Computed values

formula & symmetry & system & functional & remark & result & experimental value \\
\hline
wurtzite Si0.5Ge0.5 & - & biaxially strained by -2.4% in the (0001) plane & GFN1-xTB (tight binding) & - & calculated E_gap 0.38 eV & Si0.5Ge0.5 (alloy, amorphous): optical gap 1.43 eV (film, hydrogenated a-Si,Ge:H, about 50 at.% Ge, magnetron sputtered, Tauc plot) \\
BiVC2 & P63mc, no. 186 & biaxially strained by +1.2% in the (0001) plane & SevenNet-0+D3(BJ) (machine-learned potential) & doubtful: it relaxed to a cell whose proportions differ from the given one's by over 8% & strain energy 2.021 meV per atom; mean in-plane stress (negative in compression) 1.839 GPa & - \\
wurtzite AlSb & - & - & LDA & - & calculated E_gap 0.91 eV & AlSb (cubic, F-43m): band gap 1.62 eV (298 K) \\
3R-MoS2 & R3m & +1.5% biaxial strain in the (0001) plane & GFN1-xTB (tight binding) & doubtful: it relaxed to a cell whose proportions differ from the given one's by over 8% & strain energy 4.665 meV per atom; mean in-plane stress (negative in compression) 2.729 GPa & - \\
purple plague (AuAl2) & - & at 10 gigapascals & EAM (force field) & - & mean atomic volume 17.6 A^3/atom & AuAl2 (Fm-3m) at ambient pressure: volume 18.00 Å³/atom (diffraction) \\
Sc2Hf2O5Se2 & I4/mmm, no. 139 & at 4 gigapascals & GGA-PBEsol & - & effective mass of electrons 0.52 m₀ & - \\
KNbO3 & Pm-3m & +2% biaxial strain in the (001) plane, other dimensions held & HSE06@PBE & - & calculated E_gap 3.30 eV & - \\
marcasite-type RuP2 & Pnnm & +3% uniaxial strain along [100], other dimensions held & MACE-MPA-0+D3(BJ) (machine-learned potential) & - & strain energy 14.14 meV per atom; uniaxial tensile stress (negative in compression) 10.29 GPa & - \\
Ga2AlAs2Sb & Imm2, no. 44 & - & r²SCAN & - & mean atomic volume 24.8 A^3/atom & - \\
Hf4SSe7 & - & sheet & r²SCAN & - & valence band maximum below the vacuum level 5.94 eV & - \\
FePtPdNi & Pmmm, no. 47 & biaxially strained by -3% in the (010) plane & SevenNet-l3i5 (machine-learned potential) & - & strain energy 15.65 meV per atom; mean in-plane stress (negative in compression) -6.438 GPa & - \\
YSc2InN4 & I-4m2, no. 119 & (001) in-plane biaxial strain of +2%, no out-of-plane cell relaxation & LDA & - & strain energy 13.26 meV per atom; mean in-plane stress (negative in compression) 8.277 GPa & - \\